tetragonal SrHfO3 (I4/mcm), Ag substituting for Sr, 1 in 6 / PBEsol0 / calculated largest eigenvalue gap in the neighborhood of the Fermi level 4.900 eV / calculated E_gap (HOMO-LUMO) 0.000 eV; vs experimental value: undoped SrHfO3 (cubic perovskite, Pm-3m): band gap = 6.1 eV
orthorhombic Ca2AsH (Cmcm, #63), Bi dopant on a Ca site (12-fold site), 1 in 16 / HSE06 hybrid DFT / calculated largest eigenvalue gap in the neighborhood of the Fermi level 1.505 eV / calculated E_gap (HOMO-LUMO) 0.000 eV
rock-salt MgSe (Fm-3m) / HSE06 hybrid DFT / calculated largest eigenvalue gap in the neighborhood of the Fermi level 2.662 eV / calculated E_gap (HOMO-LUMO) 2.662 eV; vs experimental value: MgSe (zinc blende, F-43m): band gap = 4.05 eV (300 K)
triclinic LiHFeAsO5 (P-1, #2), P dopant on an O site (site 4 of 5), 1 in 20 / HSE06 hybrid DFT (remark: not the ground state) / calculated largest eigenvalue gap in the neighborhood of the Fermi level 1.584 eV / calculated E_gap (HOMO-LUMO) 1.584 eV / total spin magnetic moment of the cell 19 μB / maximum site-projected spin moment 4.291 μB
Cs2PdH2 (Pnnm) / HSE06 hybrid DFT / calculated largest eigenvalue gap in the neighborhood of the Fermi level 2.557 eV / calculated E_gap (HOMO-LUMO) 2.557 eV
SrAl4O7 (C2/c), Sc substituting for Al (site 2 of 2), 1 in 8 / r2SCAN meta-GGA / calculated largest eigenvalue gap in the neighborhood of the Fermi level 4.373 eV / calculated E_gap (HOMO-LUMO) 4.373 eV; vs experimental value: SrAl4O7 (C2/c): optical gap = 5.11 eV (powder, doped with 15% Dy3+, combustion synthesis, UV absorption)
rhombohedral CaGa2As2O7 (R32, #155), N dopant on an O site (2-fold site), 1 in 21 / HSE06 hybrid DFT / calculated largest eigenvalue gap in the neighborhood of the Fermi level 2.468 eV / calculated E_gap (HOMO-LUMO) 2.468 eV / total spin magnetic moment of the cell 1 μB / maximum site-projected spin moment 0.684 μB
tetragonal GeS2 (germanium disulphide) (I-42d, #122), Ir dopant on a Ge site, 1 in 10 / DD-RSH-CAM (remark: doubtful: the run may have ended in a false, metastable or unconverged electronic or spin state) / calculated largest eigenvalue gap in the neighborhood of the Fermi level 0.843 eV / calculated E_gap (HOMO-LUMO) 0.000 eV; vs experimental value: undoped GeS2 (amorphous): optical gap = 3.07 eV
Cd2ZnS3 (P63mc), Al substituting for Zn, 1 in 6 / HSE06 hybrid DFT / calculated largest eigenvalue gap in the neighborhood of the Fermi level 1.972 eV / calculated E_gap (HOMO-LUMO) 0.000 eV
monoclinic In3GaS4 (Pm, #6), Se dopant on a S site (site 4 of 4), 1 in 16 / r2SCAN meta-GGA / calculated largest eigenvalue gap in the neighborhood of the Fermi level 2.008 eV / calculated E_gap (HOMO-LUMO) 2.008 eV
triclinic LaCoN3 (P-1, #2), neutral Co-site vacancy, 30-atom cell / DD-r2SCANH (remark: doubtful) / calculated largest eigenvalue gap in the neighborhood of the Fermi level 0.786 eV / calculated E_gap (HOMO-LUMO) 0.786 eV
orthorhombic In6GaP7 (Imm2, #44), Si dopant on an In site (site 3 of 3), 1 in 12 / HSE06 hybrid DFT / calculated largest eigenvalue gap in the neighborhood of the Fermi level 1.375 eV / calculated E_gap (HOMO-LUMO) 0.000 eV
orthorhombic BeSiN2 (Pna21), As substituting for Si, 1 in 8 / HSE06 hybrid DFT / calculated largest eigenvalue gap in the neighborhood of the Fermi level 3.288 eV / calculated E_gap (HOMO-LUMO) 1.537 eV / total spin magnetic moment of the cell 1 μB / maximum site-projected spin moment 0.221 μB
eulytite (bismuth orthosilicate) / HSE06 hybrid DFT / calculated largest eigenvalue gap in the neighborhood of the Fermi level 5.375 eV / calculated E_gap (HOMO-LUMO) 5.375 eV; vs experimental value: optical gap = 4.35 eV (single crystal, transmission cut-off wavelength)
monoclinic GaAl3Sb4 (Pm, #6), Pb dopant on a Ga site, 1 in 4 / mTASK (remark: doubtful) / calculated largest eigenvalue gap in the neighborhood of the Fermi level 0.757 eV
Mg2SeTe (P4/mmm), Sb substituting for Se, 6.25% Sb / r2SCAN+D4 / calculated largest eigenvalue gap in the neighborhood of the Fermi level 0.466 eV / calculated E_gap (HOMO-LUMO) 0.466 eV
monoclinic GeSi7 (P2/c, #13) / revM11 / calculated largest eigenvalue gap in the neighborhood of the Fermi level 4.754 eV / calculated E_gap (HOMO-LUMO) 4.754 eV
triclinic Pb4Hf2Ti2SeO11 (P1, #1), close pair / DD-r2SCANH / calculated largest eigenvalue gap in the neighborhood of the Fermi level 3.657 eV / calculated E_gap (HOMO-LUMO) 3.657 eV
rhombohedral Ca2AgO6I (R3, #146), Pt dopant on an Ag site, 1 in 4 / EV93 / calculated largest eigenvalue gap in the neighborhood of the Fermi level 0.567 eV / calculated E_gap (HOMO-LUMO) 0.567 eV
rutile GeO2 (P42/mnm), Ga substituting for Ge, 1 in 8 / DFT-LDA / calculated largest eigenvalue gap in the neighborhood of the Fermi level 1.713 eV / calculated E_gap (HOMO-LUMO) 0.000 eV; vs experimental value: undoped GeO2 (rutile, P42/mnm): band gap = 4.68 eV
Mg2CdZnO4 (P-4m2) / DFT (PBEsol) / calculated largest eigenvalue gap in the neighborhood of the Fermi level 1.320 eV / calculated E_gap (HOMO-LUMO) 1.320 eV
orthorhombic Cu2InAlO4 (Imm2, #44) / r2SCAN meta-GGA / calculated largest eigenvalue gap in the neighborhood of the Fermi level 1.341 eV / calculated E_gap (HOMO-LUMO) 1.341 eV
Cd3Zn3STe5 (P1) / HSE06 hybrid DFT / calculated largest eigenvalue gap in the neighborhood of the Fermi level 1.522 eV / calculated E_gap (HOMO-LUMO) 1.522 eV
cubic dimagnesium germanide, Cl dopant on a Ge site, 1 in 16 / HSE06 hybrid DFT / calculated largest eigenvalue gap in the neighborhood of the Fermi level 0.419 eV / calculated E_gap (HOMO-LUMO) 0.000 eV; vs experimental value: undoped Mg2Ge (Fm-3m): band gap = 0.55 eV (polycrystal, thermal gap, extrapolated to 0 K)